compound & space group & case & method & result & experimental value \\
\hline
Bi2Te3-type In2Te3 & - & - & LDA & mean density of states in a window of roughly ±0.2 eV centred on EF 0.290 states/eV per atom & - \\
RbO & Immm & (100) surface, 4.2 Å film & r²SCAN & calculated minimum vertical band gap 1.434 eV & - \\
NiAs-type CrSb & P63/mmc & (10-10) surface, 10.1 Å film & LDA & calculated E_gap 0.00 eV & bulk CrSb (P63/mmc): band gap = 0 eV (a metal, no gap) \\
BiSbRuFeO6 & R3 & - & SCAN & mean density of states in a window of roughly ±0.4 eV centred on EF 0.553 states/eV per atom; degree of spin polarisation around EF 12.58 %; largest on-site spin moment 3.941 μB & - \\
alpha-Bi2Pd & C2/m & (110) surface, 8.2 Å film & LDA & mean density of states in a window of roughly ±0.2 eV centred on EF 0.490 states/eV per atom & - \\
GeSiO4 & Pmn2_1 & - & SevenNet-l3i5 (machine-learned potential) & formation energy -2.08 eV per atom & - \\
indium aluminum nitride (In5AlN6) & R3 & O at the N position (site 4 of 4), 8.33% O substitution & r²SCAN & a-axis lattice constant 6.019 Å; c-axis lattice parameter 16.92 Å; mean dopant–neighbour distance over the 4 closest atoms 2.169 Å; relative change in volume per atom 0.895 % & - \\
tungsten molybdenum silicide (W3MoSi8) & Pmmm & In at the Si position (next to 5 Si and 5 W), substituted fraction x = 1/16 & GGA-PBE & mean density of states in a window of roughly ±0.4 eV centred on EF 0.195 states/eV per atom & - \\
rock-salt YN & Fm-3m & (001) surface, 14.7 Å film & GGA-PBE & VBM depth below vacuum 3.22 eV & - \\
Si4GeC3 & P-43m & - & GGA-PBEsol & volume per atom 12.7 Å³ per atom & - \\
AuAgSn2 intermetallic & P-3m1 & - & GGA-PBEsol & mean density of states in a window of roughly ±0.2 eV centred on EF 0.345 states/eV per atom; average vF 10.91 10⁵ m/s & - \\
yttrium zirconium chloride (YZrCl2) & R3m & free-standing 2D crystal, 1-layer-thick film & PBE+D3(BJ) & average nearest-neighbor distance ⟨dNN⟩ 2.692 Å; z_max − z_min of the atomic positions 6.102 Å; a-axis lattice constant 3.535 Å & - \\
FeNiB2 & P21/m & (010) surface, 7.5 Å film & PET-OMat-S (machine-learned potential) & surface energy per unit area 2.81 J/m^2 & - \\
rubidium bismuth oxide (RbBiO2) & C2/c & (001) face, 10.1-Å-thick slab & HSE & VBM depth below vacuum 5.02 eV & - \\
titanium rhenium silicide (TiReSi) & P-62m & (10-10) face, 7.8-Å-thick slab & GGA-PBEsol & surface energy per unit area 2.99 J/m^2 & - \\
GeSi4C & P3m1 & P at the Ge position, substituted fraction x = 1/4 & optB88-vdW & mean density of states in a window of roughly ±0.4 eV centred on EF 0.150 states/eV per atom & - \\